First-principles data

Crystal; Symmetry; System; experiment; Method; Result
LaTaO4; I41/a, no. 88; P = 15 GPa; LaTaO4 (Cmc21) at ambient pressure: volume 13.72 Å³/atom (diffraction); DFT (r2SCAN); average volume per atom 12.7 Å³/atom
Ba2BiNbO6; R3, no. 146; -; -; r²SCAN+rVV10; CBM effective mass 1.95 m_0